Calculated properties

hexagonal calcium fluoride (space group P63/mmc, hexagonal), at a pressure of 4 GPa; HSE06+BSE; Eb (lowest direct exciton): 1.092 eV; lowest dipole-allowed exciton energy: 7.348 eV; refractive index at 589 nm including excitonic effects: 1.627; vs measured: CaF2 (Fm-3m) at ambient pressure: exciton binding energy 1 eV (single crystal, from exciton peak to conduction band bottom, spectra accuracy about 0.6 eV, X-ray emission/quantum yield spectra), refractive index 1.434 (at 589 nm)
C3H5N9 (space group P-1); HSE06+BSE; Eb (lowest direct exciton): 1.600 eV; lowest dipole-allowed exciton energy: 3.638 eV; refractive index at 589 nm including excitonic effects: 1.775
Ag2ZnF4 (space group I4/mmm); G0W0+BSE; Eb (lowest direct exciton): 1.017 eV; lowest dipole-allowed exciton energy: 3.867 eV; refractive index at 589 nm including excitonic effects: 1.656
monoclinic C6HF2N3O6 (space group C2, monoclinic), at a pressure of 1.5 GPa; G0W0+BSE; Eb (lowest direct exciton): 3.778 eV; lowest dipole-allowed exciton energy: 4.372 eV
orthorhombic BaBF5 (space group Pmn21, orthorhombic), under biaxial strain of +0.5% in the (001) plane; HSE06+BSE; Eb (lowest direct exciton): 2.075 eV; lowest dipole-allowed exciton energy: 7.822 eV; refractive index at 589 nm including excitonic effects: 1.512
Li6UO6 (space group R-3m), +3% uniaxial strain along [1-100]; HSE06+BSE (remark: doubtful); Eb (lowest direct exciton): 2.240 eV
NaHfPO5 (space group C2/c); HSE06+BSE; Eb (lowest direct exciton): 1.591 eV; lowest dipole-allowed exciton energy: 5.104 eV; refractive index at 589 nm including excitonic effects: 1.814
trigonal ScPbIO6 (space group P312, trigonal); G0W0+BSE; Eb (lowest direct exciton): 0.452 eV; lowest dipole-allowed exciton energy: 4.159 eV; refractive index at 589 nm including excitonic effects: 2.004
ethylene glycol (C2H6O2); HSE06+BSE; Eb (lowest direct exciton): 1.975 eV; lowest dipole-allowed exciton energy: 6.063 eV; refractive index at 589 nm including excitonic effects: 1.605
tetragonal potassium hexafluoroaluminate (space group I4/m, tetragonal); G0W0+BSE; Eb (lowest direct exciton): 1.773 eV; refractive index at 589 nm including excitonic effects: 1.380; vs measured: K3AlF6 (I41/a): refractive index 1.377 (at 589 nm)
monoclinic benzene (C6H6), under biaxial strain of +3% in the (001) plane; HSE06+BSE; Eb (lowest direct exciton): 2.230 eV; refractive index at 589 nm including excitonic effects: 1.866
tetragonal germanium tetrabromide (space group I-42m, tetragonal), at a pressure of 1.5 GPa; HSE06+BSE; Eb (lowest direct exciton): 1.537 eV; lowest dipole-allowed exciton energy: 3.251 eV; refractive index at 589 nm including excitonic effects: 2.042
monoclinic potassium cyanide (space group Cc, monoclinic), at a pressure of 0.5 GPa; HSE06+BSE; Eb (lowest direct exciton): 2.986 eV; lowest dipole-allowed exciton energy: 4.012 eV; refractive index at 589 nm including excitonic effects: 1.586; vs measured: KCN (cubic, Fm-3m) at ambient pressure: refractive index 1.41 (at 589 nm)
monoclinic barium orthovanadate (space group C2/m, monoclinic); HSE06+BSE; Eb (lowest direct exciton): 1.949 eV; lowest dipole-allowed exciton energy: 4.155 eV; refractive index at 589 nm including excitonic effects: 2.010
monoclinic KO2I (space group C2/c, monoclinic); HSE06+BSE; Eb (lowest direct exciton): 1.516 eV
orthorhombic C2H2N2O (space group Pnma, orthorhombic); HSE06+BSE; Eb (lowest direct exciton): 3.343 eV; lowest dipole-allowed exciton energy: 3.820 eV
trigonal Sc2H2ClBr3 (space group P3m1, trigonal); HSE06+BSE; Eb (lowest direct exciton): 0.555 eV; lowest dipole-allowed exciton energy: 3.301 eV; refractive index at 589 nm including excitonic effects: 2.483
orthorhombic Sr2CaMgCl8 (space group Cmmm, orthorhombic), under biaxial strain of +2% in the (100) plane; HSE06+BSE; Eb (lowest direct exciton): 1.047 eV; refractive index at 589 nm including excitonic effects: 1.796
Rb2CaHgF6 (space group Fm-3m); G0W0+BSE; Eb (lowest direct exciton): 2.682 eV; refractive index at 589 nm including excitonic effects: 1.486
orthorhombic ZnGaF5 (space group Immm, orthorhombic); HSE06+BSE; Eb (lowest direct exciton): 1.343 eV; refractive index at 589 nm including excitonic effects: 1.530
cubic double perovskite strontium aluminum niobate, +2.25% (111) biaxial strain, out-of-plane dimension fixed; HSE06+BSE; Eb (lowest direct exciton): 0.719 eV; refractive index at 589 nm including excitonic effects: 2.191
Be2BO3H (space group R-3c), +3% biaxial strain in the (0001) plane, other dimensions held; HSE06+BSE; Eb (lowest direct exciton): 1.398 eV; lowest dipole-allowed exciton energy: 6.226 eV; refractive index at 589 nm including excitonic effects: 1.666
cubic silicon tetrachloride (space group I-43m, cubic); HSE06+BSE; Eb (lowest direct exciton): 3.086 eV; lowest dipole-allowed exciton energy: 5.434 eV; E_onset (α = 10 μm⁻¹): 5.301 eV; reflectance R at λ = 589 nm: 5.587 %; index of refraction at 589 nm: 1.619
Na2H4InO4Cl (space group P4/nmm); G0W0+BSE; Eb (lowest direct exciton): 1.415 eV; lowest dipole-allowed exciton energy: 5.168 eV; refractive index at 589 nm including excitonic effects: 1.624